First-principles data

At the PET-OMAD-S (machine-learned potential) level, monoclinic ordered GaAlSe2.5S0.5 [Cm, no. 8] shows a formation energy of -0.65 eV/atom.

According to PET-OMat-S (machine-learned potential), Y2Ni2Ge [Immm] has a formation energy of -0.63 eV/atom.

According to GGA-PBEsol, tetragonal ordered BaZr0.5Ti0.5O3 [P4/mmm, no. 123] has a formation energy of -3.30 eV/atom.

According to GGA-PBEsol, triclinic ordered In0.8Al0.2As0.6P0.2Sb0.2 [P1, no. 1] has a formation energy of -0.21 eV/atom.

At the PET-OMat-S (machine-learned potential) level, orthorhombic ZrTi2N3 [Immm, no. 71] shows a formation energy of -1.75 eV/atom.

According to SevenNet-0 (machine-learned potential), monoclinic HfSnS4 [C2/m, no. 12] (remark: doubtful: it includes the strain energy of another functional's geometry) has a formation energy of -0.96 eV/atom.

According to r2SCAN+D3(BJ), a 2D form of rhombohedral ordered InTe0.5Se0.5 [R3m, no. 160] (1-layer) (remark: doubtful: it includes the strain energy of another functional's geometry) has a formation energy of -0.48 eV/atom.

At the PET-OMat-S (machine-learned potential) level, rock-salt lutetium bismuthide shows a formation energy of -0.69 eV/atom.

According to r2SCAN+D3(BJ), monoclinic AlB2N2P [Cm, no. 8] has a formation energy of -0.60 eV/atom.

According to SevenNet-l3i5 (machine-learned potential), monoclinic ordered MoS0.75Se0.5Te0.75 [Cm, no. 8] (remark: doubtful: it includes the strain energy of another functional's geometry) has a formation energy of -0.55 eV/atom.

According to PET-OMAD-S (machine-learned potential), orthorhombic V2WGe6 [C222, no. 21] has a formation energy of -0.18 eV/atom.

At the r2SCAN+D3(BJ) level, monoclinic AlInGa4Se3S3 [Cm, no. 8] shows a formation energy of -0.77 eV/atom.

According to PET-OMat-S (machine-learned potential), 1T-tantalum disulfide (remark: doubtful: it includes the strain energy of another functional's geometry) has a formation energy of -1.02 eV/atom. In the lab, TaS2 (P63/mmc) shows a formation enthalpy of -354 kJ/mol (powder, Kubaschewski's thermochemical tables).

According to LDA, orthorhombic NbW3Se8 [Pmm2, no. 25] (remark: doubtful: it includes the strain energy of another functional's geometry) has a formation energy of -0.66 eV/atom.

At the optB88-vdW level, monoclinic HfScW2VMo [Cm, no. 8] shows a formation energy of -0.06 eV/atom.

According to r2SCAN+rVV10, rhombohedral GST124 [R3m, no. 160] (remark: doubtful: it includes the strain energy of another functional's geometry) has a formation energy of -0.10 eV/atom. Measurements on GeSb2Te4 (layered tetradymite-like, R-3m) find a formation enthalpy of -79.14 kJ/mol, or -0.1172 eV/atom (298 K, silver-saturated, extrapolated from 455-505 K, EMF of galvanic cells).

According to GGA-PBE, monoclinic ordered Al0.5In0.5P0.5As0.5 [Cm, no. 8] has a formation energy of -0.40 eV/atom.

At the MACE-MPA-0 (machine-learned potential) level, orthorhombic BaAl2Si2 [Pnma, no. 62] shows a formation energy of -0.30 eV/atom.

According to r2SCAN+rVV10+SOC, a 2D form of monoclinic ZrSnS2Se2 [P2/m, no. 10] (1-layer) (remark: doubtful: it includes the strain energy of another functional's geometry) has a formation energy of -1.00 eV/atom.

According to SevenNet-l3i5 (machine-learned potential), anatase-type iridium oxide has a formation energy of -0.51 eV/atom. As measured, IrO2 (P42/mnm) has a formation enthalpy of -242.7 kJ/mol (298.15 K).

According to GGA-PBE, monoclinic ordered NiPt2Ge0.5Si2.5 [Pm, no. 6] has a formation energy of -0.48 eV/atom.

At the PBE+D3(BJ) level, monoclinic W2MoS5Se [Cm, no. 8] shows a formation energy of -0.91 eV/atom.

At the GGA-PBE level, orthorhombic K4SbP2 [Cmcm, no. 63] shows a formation energy of -0.36 eV/atom.

According to GGA-PBEsol, tetragonal HfSn3O8 [I-42m, no. 121] (remark: doubtful: it includes the strain energy of another functional's geometry) has a formation energy of -2.07 eV/atom.